Simulation summary

With r²SCAN, we obtain for CsLa(SeO3)2 (C2/c) a shortest Se–O bond length of 1.69 angstrom, a shortest La–O bond length of 2.48 angstrom and a shortest Cs–O bond length of 2.98 angstrom.

With r²SCAN, we obtain for V4GeC2 (R-3m) a saturation magnetisation μ_0M_s of 0.26 T and a spin polarization P at the Fermi energy of 9 %.

With r²SCAN+U+rVV10, we obtain for MnInIBr4 (C2/m) an average Bader volume per Mn atom of 15.3 Å^3, an average Bader volume per In atom of 19.2 Å^3, an average Bader volume per I atom of 48.1 Å^3 and an average Bader volume per Br atom of 40.7 Å^3.

With r²SCAN, we obtain for BaZn2Ga2 (I4/mmm) a plasma frequency ω_p of 5.42 eV, a square root of the mean-square Fermi velocity of 7.97 ×10⁵ m/s, a λ × ρ_0 of 13.9 ×10⁻¹⁶ Ω m², a minimum plasma frequency of 5.37 eV, a maximum Drude plasma frequency of 5.50 eV and a figure of merit ρλ along the optimal transport axis of 13.5 ×10⁻¹⁶ Ω m².

Calculations on Ti5FeCo6 (Immm) with r²SCAN yield a product of resistivity and electron mean free path along the least favourable axis of 19.8 ×10⁻¹⁶ Ω m² and a transport spin polarization P_t of 18 %.

With r²SCAN, we obtain for AgSnGeO5 (C2/c) an atomic volume of 12.6 Å³ per atom.

With r²SCAN, we obtain for Ni2IrZn (Cm) a net magnetization of 0.00 μB/atom.

Calculations on Sr5Pt2In (I4/mcm) with r²SCAN yield a density of states at the Fermi energy including spin-orbit interaction of 0.36 per eV per atom.

Calculations on KNb2PS10 (Pca2_1) with r²SCAN+rVV10 yield a density-of-states mass of conduction electrons of 6.1 mₑ, a conduction-band effective DOS at 300 K of 3.8e+20 cm⁻³, an energy offset of the second conduction band from the first of 0.00 eV, a m_h of 2.7 mₑ, a valence band DOS mass of 6.3 mₑ and a N_v at 300 K of 3.9e+20 cm⁻³.

Calculations on SrCu8P4 (I4/m) with r²SCAN yield a bulk elastic modulus of 101 GPa.

Calculations on Fe3Rh (Immm) with r²SCAN yield an unscreened Drude ħω_p of 5.76 eV, a minimum Drude plasma frequency over polarization directions of 5.47 eV, a lowest plasmon energy of 8.79 eV, a localised surface plasmon Q factor (−ε_1/ε_2) for 633 nm light of 0.06, a total solar absorptance of an opaque surface of 38 % and a T_vis of a 10 nm film of 22 %.

Calculations on SrLaMn2O6 (I-42m) with r²SCAN+U yield a CIELAB lightness L* of 49, a CIELAB a* of 10, a yellowness (b*) of 25 and a chroma C* of 27.

With r²SCAN, we obtain for La2NiPdSi4 (Amm2) a formation energy of -0.86 eV per atom.

With r²SCAN+U, we obtain for perovskite EuFeO3 an atomic volume of 11.6 Å³ per atom. Experiment gives it a volume of 11.57 Å³/atom (diffraction).

With r²SCAN, we obtain for HfMnIr2 (Fm-3m) a Mn-projected spin moment magnitude from a calculation with spin-orbit coupling of 4.08 μB, an Ir-projected spin moment magnitude from a calculation with spin-orbit coupling of 0.42 μB and a net spin magnetic moment including spin–orbit interaction of 4.98 μB per formula unit.

Calculations on ScNiPb (P-62m) with r²SCAN yield a Sc 3d projected DOS at the Fermi level (states/eV per Sc atom) of 0.30, a Ni 3d projected DOS at the Fermi level (states/eV per Ni atom) of 0.26, a Pb 6s projected DOS at the Fermi level (states/eV per Pb atom) of 0.026 and a Pb 6p projected DOS at the Fermi level (states/eV per Pb atom) of 0.15.

Calculations on CaMg2Zn (Cmcm) with r²SCAN yield an imaginary dielectric function ε_2 (interband only) at 0.5 eV of 76, an imaginary dielectric function ε_2 (interband only) at 0.75 eV of 66, an imaginary dielectric function ε_2 (interband only) at 1 eV of 43, an imaginary dielectric function ε_2 (interband only) at 1.25 eV of 26, an imaginary dielectric function ε_2 (interband only) at 1.5 eV of 14 and an imaginary dielectric function ε_2 (interband only) at 2 eV of 9.0.

With HSE06, we obtain for SbNSe (P2_1/c) a calculated energy band gap of 1.77 eV.

Calculations on Zr2Ru5GaB2 (P4/mbm) with r²SCAN yield a Zr 4d projected DOS at the Fermi level (states/eV per Zr atom) of 0.44, a Ru 4d projected DOS at the Fermi level (states/eV per Ru atom) of 0.80, a Ga 4s projected DOS at the Fermi level (states/eV per Ga atom) of 0.006, a Ga 4p projected DOS at the Fermi level (states/eV per Ga atom) of 0.19 and a B 2p projected DOS at the Fermi level (states/eV per B atom) of 0.097.

Calculations on Y2RuPtAl4 (Amm2) with r²SCAN yield a 3p orbital population per Al atom (occupied states) of 2.2 and an occupied Al 3p band centre relative to E_F of -2.94 eV.

Calculations on SrLa3Ni8 (R3m) with r²SCAN yield an ε_1 at 633 nm of 0.49 and an imaginary part of the dielectric constant at a wavelength of 633 nm of 21.

With HSE06, we obtain for Ac2CoRhO6 (P2_1/c) a maximum absolute local magnetic moment on Co (atomic-sphere integration) of 2.61 μB, a maximum absolute local magnetic moment on Rh (atomic-sphere integration) of 0.63 μB and a maximum absolute local magnetic moment on O (atomic-sphere integration) of 0.11 μB.

With HSE06, we obtain for LiO2 (P21/c) a calculated smallest valence-to-conduction band separation at the same k-point of 2.19 eV.

Calculations on CaMgAu4 (P6/mmm) with r²SCAN yield a Ca 3d projected DOS at the Fermi level (states/eV per Ca atom) of 0.34 and an Au 5d projected DOS at the Fermi level (states/eV per Au atom) of 0.058.